Calculated properties

Within HSE06, CdZnO2 in Cmmm is found to have a calculated Eg of 1.57 eV. PtNiAl3 in P3m1, no. 156 was studied in TPSS, where its calculated Eg equals 0.00 eV. Zn3STe2 in C222, no. 21 (+2.4% biaxial (001) strain at constant perpendicular cell length) was studied in HSE06@PBE, where its calculated Eg equals 1.86 eV. Within PBE, SnSi3Ge4 in Amm2 (-3% biaxial strain in the (010) plane, other dimensions held) is found to have a calculated Eg of 0.00 eV. Cs2CuScCl6 in P-3m1, no. 164 was studied in PBEsol, where its calculated Eg equals 1.74 eV. wurtzite ZnS in P6_3mc, no. 186 (-2% axial strain in the [11-20] direction) was studied in PBEsol, where its calculated Eg equals 2.09 eV. In experiments on unstrained ZnS (P63mc), the band gap is 3.87 eV. CsKO in F-43m, no. 216 (+1.6% biaxial (111) strain at constant perpendicular cell length) was studied in LDA, where its calculated Eg equals 1.67 eV. Within r²SCAN, InTaSb2O in C2/m, no. 12 (pressurized to 12 GPa) is found to have a calculated Eg of 0.00 eV. Within r²SCAN, Li3Pb in Fm-3m, no. 225 is found to have a calculated Eg of 0.00 eV. In3AlSb4 in P3m1, no. 156 was studied in mBJ, where its calculated Eg equals 0.70 eV. Within GW (G0W0 from PBE), 3C-SiC (uniaxially strained by +3% along [110], zero transverse strain) is found to have a calculated Eg of 2.00 eV. Experimentally, unstrained SiC (3C, F-43m) has a band gap of 2.36 eV (298 K). Al4P2AsSb in P-42m, no. 111 (-2.4% axial strain in the [110] direction) was studied in GW (G0W0 from PBE), where its calculated Eg equals 0.93 eV.